{"formula": "zinc aluminate spinel", "sg": "Fd-3m, No. 227", "xc": "PBEsol", "volume [Å³ per atom]": 9.5, "measured": "volume 9.46 Å³/atom (diffraction)"}
{"formula": "ZrSiO4", "sg": "Cmmm", "xc": "PBE", "volume [Å³ per atom]": 10.6, "measured": "ZrSiO4 (I41/amd): volume 10.90 Å³/atom (diffraction)"}
{"formula": "CuPt-ordered In0.5Ga0.5P", "case": "+2% biaxial strain in the (0001) plane", "xc": "LDA", "volume [Å³ per atom]": 22.9}
{"formula": "rhombohedral ordered Sc0.75In0.25N", "sg": "R-3m, No. 166", "xc": "PBE", "volume [Å³ per atom]": 11.9}
{"formula": "trigonal Mg2ZnO3", "sg": "P-3m1, No. 164", "case": "-0.5% uniaxial strain along [0001]", "xc": "PBEsol+D3(BJ)", "volume [Å³ per atom]": 9.2}
{"formula": "cubic Mn2AlTaO6", "sg": "Fm-3m, No. 225", "xc": "MACE-MPA-0 (machine-learned potential)", "remark": "not the ground state", "volume [Å³ per atom]": 11.4}
{"formula": "Ta", "sg": "Im-3m", "xc": "vdW-DF-cx", "volume [Å³ per atom]": 17.7, "measured": "volume 18.01 Å³/atom (diffraction)"}
{"formula": "stishovite (silica)", "case": "-1.2% uniaxial strain along [110]", "xc": "BKS (force field)", "volume [Å³ per atom]": 7.6, "measured": "unstrained SiO2 (P42/mnm): volume 7.77 Å³/atom (diffraction)"}
{"formula": "monoclinic SnSi2O6", "sg": "C2, No. 5", "case": "-2% uniaxial strain along [001]", "xc": "rigid-ion Morse (force field)", "volume [Å³ per atom]": 14.6}
{"formula": "cubic Fe3Al (triiron aluminide)", "sg": "Fm-3m, No. 225", "xc": "PBE", "volume [Å³ per atom]": 11.8}
{"formula": "hexagonal KCo2Zn9", "sg": "P6/mmm, No. 191", "case": "at 9 GPa", "xc": "MACE-MPA-0 (machine-learned potential)", "volume [Å³ per atom]": 14.4}
{"formula": "monoclinic ordered In0.25Ga0.75N", "sg": "Cm, No. 8", "case": "-1.5% biaxial strain in the (100) plane", "xc": "LDA", "volume [Å³ per atom]": 11.8}